double perovskite Ba2CuWO6: calculated and measured properties

Lattice constant a: calculated: PBEsol 5.524 Å; PBE 5.584 Å | measured: 5.564 Å (diffraction); 5.567 Å (powder XRD)
Lattice constant c: calculated: PBEsol 8.676 Å; PBE 8.923 Å | measured: 8.636 Å (diffraction); 8.629 Å (powder XRD)
Volume: calculated: PET-OMat-S (machine-learned potential) 14.13 Å³/atom; PBE 13.89 Å³/atom; PBEsol 13.24 Å³/atom | measured: 13.37 Å³/atom (diffraction)